DFT (LDA) gives orthorhombic FeV2Zn5 [#21] (with the lattice vectors of V2AlZn5) (remark: doubtful) a net moment of 0.0 μB/atom.

DFT-r2SCAN gives monoclinic CdI4V [#12] a net moment of 0.5 μB/atom.

SCAN gives TiIrAg2 [P4/mmm] a net moment of 0.2 μB/atom.

SCAN+rVV10 gives monoclinic Pt2Se4Te2V [#12] a net moment of 0.2 μB/atom.

DFT-PBEsol gives monoclinic Fe2Mn2PdPt [#10] (remark: not the ground state) a net moment of 2.1 μB/atom.

PBEsol+SOC gives rhombohedral nickel(II) stannate [#161] (remark: not the ground state) a net moment of 0.4 μB/atom.

PBEsol+SOC predicts that tetragonal AsCuMn [#129] (remark: not the ground state) has a net moment of 0.9 μB/atom.

DFT-HSE06 gives orthorhombic CdCu2S2Se2V [#42] a net moment of 0.1 μB/atom.

SCAN predicts that trigonal Cu2NiO2 [#164] has a net moment of 0.3 μB/atom.

DFT (LDA) gives 1T-VSe2 [P-3m1] a net moment of 0.2 μB/atom.

HSEsol predicts that CoPt8 [I4/mmm] (at 15 GPa) has a net moment of 0.5 μB/atom.

DFT-HSE06 predicts that Heusler MnRh2Sn has a net moment of 1.3 μB/atom. As measured, it has a saturation moment per atom of 0.775 μB (L2_1).

TPSS predicts that Fr2MoOBr5 [I4mm] has a net moment of 0.1 μB/atom.

DFT-r2SCAN gives orthorhombic Cd6Co2Ni3Rh [#71] a net moment of 0.3 μB/atom.

r²SCAN+rVV10 predicts that MnAu5 [Cmmm] has a net moment of 0.7 μB/atom.

DFT (LDA) gives cubic CoGaRe2 [#216] a net moment of 0.4 μB/atom.

optB88-vdW gives rhombohedral Se6TiVZr [#146] (with the lattice vectors of TiZrSnSe6) a net moment of 0.1 μB/atom.

DFT (LDA) gives tetragonal FeNiPt2 [#123] a net moment of 1.1 μB/atom.

DFT-r2SCAN predicts that cubic MoPt3 [#221] has a net moment of 0.5 μB/atom.

optB86b-vdW predicts that monoclinic Ca2O3V [#12] has a net moment of 0.0 μB/atom.

DFT-HSE06 predicts that rhombohedral Co2MnZn4 [#166] has a net moment of 1.1 μB/atom.

r²SCAN+SOC gives tetragonal CrNNi2Pt [#123] a net moment of 0.8 μB/atom.

TM predicts that beta-manganese monoboride ((100) biaxial strain, ε = -2%) has a net moment of 0.9 μB/atom. When unstrained MnB (orthorhombic FeB-type, Pnma) is measured, the saturation moment per atom is 0.915 μB (ceramic, 5 K, SQUID magnetic hysteresis).

r²SCAN+SOC gives tetragonal CrFeTa2 [#123] a net moment of 0.2 μB/atom.